Computed values

rhombohedral AlGaPAs (R3m) by r2SCAN+rVV10 → mean atomic volume 21.4 Å³/atom
m-HfO₂ by PBE → mean atomic volume 11.7 Å³/atom; vs measured: volume 11.53 Å³/atom (diffraction)